First-principles data

Compound, Symmetry, experiment, Theory, Remark, Highest zone-center phonon [cm-1]
trigonal SnHgBe2Te4, P3m1, -, PBEsol, without LO-TO splitting, 447
hexagonal Sn2CGe, P63mc, -, HSE06, without LO-TO splitting, 550
rhombohedral As2Sb2S3, R-3m, -, rVV10, without LO-TO splitting, 268
tetragonal CaPt3P, I4mm, -, MACE-MPA-0 (machine-learned potential), without LO-TO splitting, 403
tetragonal scheelite bismuth orthovanadate, -, "BiVO4 (monoclinic fergusonite-type (scheelite-derived), C2/c): highest zone-centre phonon 830 cm⁻¹ (single crystal, 300 K, Raman spectroscopy)", SG4, without LO-TO splitting, 806
cubic AgCu, Pm-3m, -, PBEsol, without LO-TO splitting, 200
tetragonal Zr2PdSb3, P-4m2, -, HSE06, without LO-TO splitting, 197
monoclinic Sr4Zn2SbAsBi2, Cm, -, PET-OMAD-S (machine-learned potential), without LO-TO splitting, 216